Simulation summary

formula	symmetry	case	functional	remark	result	experiment
intermetallic NiPdZn10	C2/m	-	PET-OMat-S (machine-learned potential)	without LO-TO splitting	highest Γ-point phonon frequency 208 cm-1	-
MgO (magnesium oxide)	P4_2/mnm	-	HSE06	-	calculated smallest direct gap 5.131 eV	MgO (Fm-3m): band gap 7.7 eV (approximate)
MgThN2 (magnesium thorium nitride)	Pmmn	-	r2SCAN	-	reciprocal of the direction-averaged inverse hole effective mass 1.275 mₑ	-
K2TiH5 (potassium titanium hydride)	P4/mmm	-	mBEEF	-	magnetic moment per atom 0.00 μB/atom	-
Ca4Sc4Ga2O13	I-42m	-	PBEsol	-	mean clamped-ion dielectric constant 3.169; polarization-averaged long-wavelength refractive index 1.780; birefringence Δn (ne − no) -0.004	-
GaAl4AsSb4	R3m	-3% biaxial strain in the (0001) plane	TM	doubtful: the cell isn't fully relaxed	strain energy Es 19.06 meV per atom; direction-averaged in-plane stress σip (positive for tension) -3.826 GPa	-
PdTe2 (palladium telluride)	P-3m1	uniaxial [0001] strain of -0.75%	r2SCAN	-	strain averaged over the two transverse directions 0.143 %	-
AgO	P42/mmc	-	RPA@r2SCAN	-	formation energy per atom -0.02 eV/atom	AgO (P21/c): formation enthalpy -12 kJ/mol (at 298 K)
Be3Cd3SeTe5	P3m1	-	vdW-DF2	-	me* 0.10 mₑ	-
AuGeP	R3m	-	PBEsol+SOC	-	calculated smallest direct gap 0.910 eV	-
intermetallic Ni5PtCu4Ga2	C2/m	-	HSE06	doubtful: it relaxed to a cell whose proportions differ from the given one's by over 8%	mean atomic volume 11.9 Å3/atom	-
intermetallic TiMoPtCu	Pmmm	-	WC	-	formation energy per atom -0.30 eV/atom	-
Cl3Te	Cm	under 6 GPa pressure	r2SCAN+D3(BJ)	-	minimum optical phonon frequency ω_min at the Γ point (imaginary modes negative) 65.13 cm-1	-
LaNi2P2 (lanthanum nickel phosphide)	I4/mmm	under 5 GPa pressure	PBEsol	-	intrinsic resistivity at 300 K 20.0 μΩ cm	LaNi2P2 (I4/mmm) at ambient pressure: resistivity 152 μΩ cm (polycrystal, 300 K, four-probe ac)
Al	Fm-3m	-3.6% [111] uniaxial strain, lateral dimensions fixed	WC	-	density of states N(E) averaged over approximately EF ± 0.2 eV 0.367 states/eV per atom; average Fermi velocity 14.82 10⁵ m/s; free-carrier plasma energy averaged over all directions 12.41 eV; unscreened plasma energy in the basal plane 12.60 eV; unscreened plasma frequency along c 12.04 eV; direction-averaged ρλ 5.052 10⁻¹⁶ Ω m²	unstrained Al (Fm-3m): plasma energy 12.5 eV (Drude fit to optical data), plasma energy 15.2 eV (from fit of measured dielectric function to free-electron model, optical), plasma energy 14.76 eV (Drude fit to measurements, epsilon infinity taken as 1), product of resistivity and mean free path 7.6 10⁻¹⁶ Ω m² (single crystal, by Fuchs' model, residual resistivity against thickness)
BeZnS2 (beryllium zinc sulfide)	I-42d	-	SevenNet-l3i5 (machine-learned potential)	-	minimum optical phonon frequency ω_min at the Γ point (imaginary modes negative) 107.3 cm-1	-
N2Na2Si	C2/m	in the unit cell of Na2CN2	GAM	-	static dielectric constant 10.2	-
BaAl2O4 (barium aluminum oxide)	Ama2	-	r2SCAN	-	lattice parameter a 8.808 Å; lattice parameter b 9.124 Å; lattice constant c 5.172 Å; ρ 4.080 g/cc; mean nearest-neighbour (NN) spacing 1.893 Å; minimum first-shell distance around O 1.748 Å	BaAl2O4 (P63): density 3.99 g/cm³
CsCdCl3 (cesium cadmium chloride)	P6_3/mmc	-	PBEsol	-	formation energy per atom -1.56 eV/atom	CsCdCl3 (6-layer polytype, P63/mmc): formation enthalpy -873 kJ/mol (powder, 298.1 K, solution calorimetry)
BaCrNiAs2 (barium chromium nickel arsenide)	I-4m2	biaxially strained by +3.6% in the (100) plane	PET-OMat-S (machine-learned potential)	-	mean atomic volume 22.0 Å3/atom	-
Cu3Ga2	C2/m	-	PET-OMAD-S (machine-learned potential)	-	formation energy per atom -0.10 eV/atom	-
Hf2PtS5Se	P3m1	+2% uniaxial strain along [1-100]	r2SCAN+D3(BJ)	-	mean atomic volume 21.7 Å3/atom	-
NaCl-type MgTe	-	biaxially strained by +1% in the (001) plane	TASK	-	calculated band gap 2.27 eV	unstrained MgTe (F-43m): band gap 3.6 eV
MgPb2SSe2	Imm2	uniaxial [100] strain of +0.75%	GLLB-SC	-	calculated band gap 1.35 eV	-